RbSc(SeO3)2 (P6_3mc, hexagonal) by GGA-PBEsol => cell parameter a 5.621 Å, c 12.168 Å; vs experiment: a = 5.593, c = 12.233 Å (298 K, diffraction)
1:2 ordered perovskite Ba3MgTa2O9 by revPBE+D3 => cell parameter a 5.787 Å, c 7.111 Å; vs experiment: a = 5.774, c = 7.094 Å (1:2 ordered hexagonal perovskite)
Ni2Si (Pnma, orthorhombic) by HSE => aggregate shear modulus 67.1 GPa, polycrystalline Young's modulus E 181 GPa, isotropic Poisson ratio ν 0.348, stiffness matrix element C11 187 GPa, stiffness matrix element C12 182 GPa, stiffness matrix element C13 160 GPa; vs experiment: Young's modulus 160.88 GPa
K2Sn2S5 (C2/c, monoclinic) by HSE => cell parameter a 11.177 Å, b 7.953 Å, c 11.608 Å, crystallographic angle β 108.32 deg
GdAl2 (Fd-3m) by revPBE+D3 => E_form -0.56 eV/atom
LiBaB9O15 (R-3c) by r²SCAN => E_form -2.69 eV/atom
C15 Laves phase CeIr2 by PBE0 => net magnetization 0.33 Bohr magnetons per atom
tetragonal Zn3P2 by r2SCAN0 => mean atomic volume 18.4 Å3/atom; vs experiment: volume 18.59 Å³/atom (diffraction)
kesterite Cu2ZnSnS4 by MS2 => cell parameter a 5.422 Å, c 10.849 Å; vs experiment: a = 5.435 Å (tetragonal)
BaMnO3 (P6_3mc, hexagonal) by B3LYP (remark: in its own antiferromagnetic order) => net magnetization 0.00 Bohr magnetons per atom
double perovskite Sr2YbNbO6 by r²SCAN => E_form -3.29 eV/atom
KEuPSe4 (P2_1/m, monoclinic) by r2SCAN+rVV10 => cell parameter a 6.797 Å, b 6.902 Å, c 8.912 Å, crystallographic angle β 107.77 deg; vs experiment: a = 6.847, b = 6.952, c = 9.044 Å (crystal structure refinement, on the paper's own axes)
Zr2SnC MAX phase (P63/mmc) by r2SCAN+D3 => bulk modulus 142 GPa
bismuthinite (Bi2S3) (Pnma) by revPBE+D3 (remark: of the electrons alone, at long wavelengths) => refractive index 3.92, birefringence δ 0.306
CaTaO2N (Pmc2_1, orthorhombic) by vdW-DF2 => mean atomic volume 13.1 Å3/atom
Na2Mg(CO3)2 (R-3, rhombohedral) by revPBE+D3 => bulk modulus 68 GPa; vs experiment: bulk modulus 71.1 GPa (single crystal, synchrotron single-crystal XRD in a diamond-anvil cell to 13.7 GPa)
NiWO4 (P2/c, monoclinic) by DFT-LDA (remark: of the electrons alone, at long wavelengths) => refractive index 3.76, birefringence δ 0.650
iseite (Mn2Mo3O8) by r2SCAN+D3 (remark: D3 may have made this false) => spin contribution to the Mn magnetic moment 4.05 μB, spin contribution to the Mo magnetic moment 0.01 μB; vs experiment: ordered moment 4.3 μB (for Mn, 4.2 K, neutron powder diffraction)
BaMn2Sb2 (I4/mmm, tetragonal) by rVV10 => cell parameter a 4.367 Å, c 14.309 Å; vs experiment: a = 4.397, c = 14.33 Å (tetragonal ThCr2Si2-type, single crystal, 300 K, single-crystal XRD)
orthorhombic PdSe2 by PBE+D3 => E_form -0.28 eV/atom
γ-Ag2WO4 (Fd-3m) by r2SCAN+rVV10 => mean atomic volume 14.3 Å3/atom
CdCl2-type NiCl2 (R-3m, rhombohedral) by HSE06+D3 (remark: D3 may have made this false) => theoretical min. direct gap 4.35 eV; vs experiment: band gap 4.7 eV
gamma′-Fe4N (Pm-3m) by RPBE => mean atomic volume 11.2 Å3/atom; vs experiment: Fe4N (P-43m): volume 10.89 Å³/atom (diffraction)
rock-salt KBr (Fm-3m, cubic) by AM05 => zone-centre transverse optical phonon frequency 97.9 cm-1; vs experiment: zone-centre TO phonon 113 cm⁻¹ (infrared reflectivity oscillator fit)
CsSnI3 (Pnma), on the r2SCAN+rVV10 structure by G0W0@HSE06 (remark: it relaxed far from the starting structure) => theoretical band gap 1.62 eV
LBO (LiB3O5) by SCAN => cell parameter a 8.358 Å, b 7.333 Å, c 5.173 Å; vs experiment: a = 8.46, b = 7.381, c = 5.17 Å (248 K, diffraction, on the paper's own axes)
Zn2P2S6 (C2/m, monoclinic) by BLYP (remark: it relaxed far from the starting structure) => cell parameter a 6.157 Å, b 10.667 Å, c 12.694 Å, crystallographic angle β 101.17 deg; vs experiment: a = 5.958, b = 10.325, c = 6.765 Å (monoclinic layered, single crystal, single-crystal XRD, on the paper's own axes)
CrCl3 (C2/m, monoclinic) by GGA-PBE => mean atomic volume 26.8 Å3/atom; vs experiment: CrCl3 (P3212): volume 22.60 Å³/atom (diffraction)
Cs2CuCl4 (Pnma, orthorhombic) by rev-vdW-DF2 => bulk modulus 15 GPa; vs experiment: bulk modulus 15 GPa
fcc Pd by AM05 => cell parameter a 3.871 Å; vs experiment: a = 3.89 Å (cubic)
Cs2CdGe3Se8 (P2_12_12_1, orthorhombic) by LAK => cell parameter a 7.884 Å, b 13.103 Å, c 18.270 Å; vs experiment: a = 7.705, b = 12.682, c = 17.821 Å (293 K, diffraction, on the paper's own axes)
cubic Rb2SnBr6 by r²SCAN => atomization energy per atom 2.80 eV/atom